KCuO (#139), neutral Cu monovacancy (V$_\text{Cu}$), periodic cell with 36 atoms
functional: GGA-PBEsol
mean outward shift of the defect site's first shell of neighbours: 0.277 Å
largest shift of a host atom: 0.281 Å

SnSi$_5$ (#44), (010)-oriented surface, d$_{slab}$ = 11.9 Å, hydrogen termination
functional: HSE06@PBE
calculated band gap: 1.20 eV

silver(II) oxide (AgO), (101)-oriented film, ca. 8 Å thick
functional: GGA-PBEsol
calculated band gap: 0.00 eV

ordered Zr$_{0.25}$Ti$_{0.75}$O$_2$ (#121)
functional: GGA-PBE
hole mass (harmonic mean over directions): 1.419 m_e

Cu2Sb-type manganese aluminum germanide (#129)
functional: GGA-PBEsol
net moment: 0.59 μB per atom
measured: saturation moment per atom = 0.567 μB (Cu2Sb type, spontaneous moment)

ordered Ta$_{0.5}$Nb$_{0.5}$ (#65), (010)-oriented surface, slab thickness = 9.3 Å
functional: GGA-PBEsol
mean distance to the nearest neighbour: 2.754 Å
distance between the film's outermost nuclei: 6.792 Å
shortest distance between two atoms: 2.748 Å

2H-zinc selenide, (10$\bar{1}$0)-oriented surface, slab thickness = 10.3 Å
functional: PBE+D3(BJ)
ionization potential: 5.71 eV
measured: ZnSe (F-43m): ionisation energy = 6.7 eV (approximate)

Li4RhH4 (I4/m)
functional: r²SCAN
remark: doubtful: it includes the strain energy of another functional's geometry
energy of formation: -0.46 eV per atom

NiAg2 (Fmmm)
functional: GGA-PBEsol
remark: doubtful
density of states within about 0.4 eV of the Fermi level: 0.781 states/eV per atom

wurtzite beryllium oxide (#186), (10$\bar{1}$0)-oriented surface, slab thickness = 4.7 Å
functional: PBE0@PBE
electron affinity: 0.84 eV
measured: BeO (P63mc): electron affinity = 1.5 eV

Janus SnSSe (#156), two-dimensional crystal, 4-layer
functional: PBE+rVV10L
calculated band gap: 0.45 eV
measured: SnSSe (alloy, P-3m1): band gap = 1.59 eV (nanostructure, diffuse reflectance)

Ga$_6$P$_3$Sb$_2$As (#1), neutral P on the Ga site (P$_\text{Ga}$) (site 2 of 3), 48-atom supercell, elemental reference states
functional: PBE+D3(BJ)
remark: doubtful: it includes the strain energy of another functional's geometry
defect formation energy: 1.94 eV